Simulation summary

La2FeAlO6 (P4/mmm) (at 5 GPa) was studied in PBE, where its electronic DOS in a window of about ±0.2 eV centered on the Fermi energy equals 0.264 states/eV per atom and its spin polarization near the Fermi level equals -57.62 %.
A freestanding sheet of Mo2SSe3 (uniaxial ε = +2% along the shortest lattice translation) was studied in HSE06 (remark: doubtful), where its ionization potential (IP) equals 5.76 eV.
Ga4P2AsSb (P-42m, tetragonal) was studied in PBE, where its E_form equals -0.28 eV/atom.
Within revPBE, PbSi3C2Ge2 (Cmm2, orthorhombic) (-2% axial strain in the [001] direction) is found to have an electronic DOS in a window of about ±0.2 eV centered on the Fermi energy of 0.265 states/eV per atom.
CdZnSe2 (P3m1, trigonal) was studied in PBEsol, where its VRH shear modulus G equals 19.97 GPa, its aggregate Young's modulus Y (VRH) equals 53.65 GPa, its C11 equals 82.22 GPa, its C12 equals 44.76 GPa and its C13 equals 38.99 GPa.
TaNO (C2/m, monoclinic) (-0.8% axial strain in the [100] direction) was studied in PBEsol, where its calculated bandgap equals 2.14 eV. When unstrained TaNO (C2/m) is measured, the band gap is 2.03 eV (powder, optical).
Within revPBE, Ti2PtNiSi4 (Pm, monoclinic) is found to have an electronic DOS in a window of about ±0.2 eV centered on the Fermi energy of 0.430 states/eV per atom.
Within PBEsol, Ag3Cu3Sn2 (Pmm2, orthorhombic) is found to have an average volume per atom of 16.1 A^3/atom.